Simulation summary

Q: What does DFT-PBEsol give for SrLa2Hg3 [P4/mmm] (+3% shear strain between [100] and [001]) (remark: without LO-TO splitting)?
A: The highest zone-center phonon frequency is 108 cm⁻¹.

Task: estimate the PET-MAD-S 1.6 (machine-learned potential) result for In₆PSb₅ [P3m1] (remark: without LO-TO splitting).
Answer: highest zone-center phonon frequency 295 cm⁻¹

Task: estimate the MACE-MPA-0+D3(BJ) (machine-learned potential) result for RbLiSeO4 [F-43m] (remark: without LO-TO splitting).
Answer: highest zone-center phonon frequency 878 cm⁻¹

Task: estimate the PET-OMat-S (machine-learned potential) result for Fe₂NiPd [Cmmm] (on the lattice of Fe2PtPd) (remark: without LO-TO splitting).
Answer: highest zone-center phonon frequency 249 cm⁻¹

Q: What does hybrid DFT (HSE06) give for ZrIn₃ [I4/mmm] (remark: without LO-TO splitting)?
A: The highest zone-center phonon frequency is 186 cm⁻¹.

Task: estimate the hybrid DFT (HSE06) result for In₃YSb₂S₆ [Cm] (remark: without LO-TO splitting).
Answer: highest zone-center phonon frequency 276 cm⁻¹

Q: What does SG4 give for delafossite AgAlO₂ [R3̄m] (remark: without LO-TO splitting)?
A: The highest zone-center phonon frequency is 692 cm⁻¹.
Experiment gives it a highest zone-centre phonon of 711 cm⁻¹ (3-layer polytype, powder, Raman).

Q: What does rVV10 give for Zr3S5Te [P3m1] (at 1.5 GPa) (remark: without LO-TO splitting)?
A: The highest zone-center phonon frequency is 331 cm⁻¹.

Q: What does DFT (r2SCAN) give for PdAgO₂ [Pmmm] (+1% biaxial strain in the (001) plane) (remark: without LO-TO splitting)?
A: The highest zone-center phonon frequency is 545 cm⁻¹.

Q: What does SOGGA give for MgNi₂Ga [P4/mmm] (on the lattice of MgPd2Ga) (remark: without LO-TO splitting)?
A: The highest zone-center phonon frequency is 278 cm⁻¹.

Task: estimate the DFT (LDA) result for CsTlPb₂Cl₆ [R3] (remark: doubtful: it relaxed to a cell whose proportions differ from the given one's by over 8%; without LO-TO splitting).
Answer: highest zone-center phonon frequency 258 cm⁻¹

Task: estimate the DFT-PBEsol result for LaHS₂ [P2₁/m] (-1% uniaxial strain along [100]) (remark: without LO-TO splitting).
Answer: highest zone-center phonon frequency 2558 cm⁻¹

Q: What does DFT (r2SCAN) give for Ge₃N₄ [P31c] (-2.4% uniaxial strain along [11-20]) (remark: without LO-TO splitting)?
A: The highest zone-center phonon frequency is 913 cm⁻¹.
Experiment gives unstrained Ge3N4 (Fd-3m) a highest zone-centre phonon of 854 cm⁻¹ (polycrystal, Raman).

Task: estimate the DFT-PBEsol result for ScGa₃Al₂ [P3̄m1] (remark: without LO-TO splitting).
Answer: highest zone-center phonon frequency 277 cm⁻¹

Q: What does DFT-PBEsol give for SrO₂ [Cmcm] (+2.25% uniaxial strain along [001]) (remark: without LO-TO splitting)?
A: The highest zone-center phonon frequency is 903 cm⁻¹.
Measurements on unstrained SrO2 (I4/mmm) find a highest zone-centre phonon of 865 cm⁻¹ (powder, Raman).

Task: estimate the DFT (LDA) result for Y₂SSe₂ [Immm] (remark: without LO-TO splitting).
Answer: highest zone-center phonon frequency 276 cm⁻¹

Q: What does hybrid DFT (HSE06) give for Ba₂ScO₃F [P4/nmm] (-2.4% uniaxial strain along [001]) (remark: without LO-TO splitting)?
A: The highest zone-center phonon frequency is 620 cm⁻¹.

Task: estimate the DFT (r2SCAN) result for Ga₂AlBSb₄ [P4̄2m] (remark: without LO-TO splitting).
Answer: highest zone-center phonon frequency 474 cm⁻¹

Q: What does SevenNet-l3i5 (machine-learned potential) give for Sr₂Cu₃Ge [R3̄m] (remark: without LO-TO splitting)?
A: The highest zone-center phonon frequency is 145 cm⁻¹.

Q: What does PBE0 give for RbBrCl₂ [R3̄m] (remark: without LO-TO splitting)?
A: The highest zone-center phonon frequency is 283 cm⁻¹.

Q: What does PET-OMat-S (machine-learned potential) give for TiNb2Al9 [Fmmm] (at 10 GPa) (remark: without LO-TO splitting)?
A: The highest zone-center phonon frequency is 418 cm⁻¹.

Q: What does DFT (r2SCAN) give for In4Al3P6As [Cm] (on the lattice of In4Al3P6Sb) (remark: without LO-TO splitting)?
A: The highest zone-center phonon frequency is 419 cm⁻¹.

Q: What does DFT-PBEsol give for ordered BaS₀.₂Se₀.₈ [Immm] (+2.4% uniaxial strain along [010], other dimensions held) (remark: without LO-TO splitting)?
A: The highest zone-center phonon frequency is 192 cm⁻¹.

Q: What does DFT (r2SCAN) give for VMn₃Sn₂C₂ [P3m1] (remark: without LO-TO splitting)?
A: The highest zone-center phonon frequency is 616 cm⁻¹.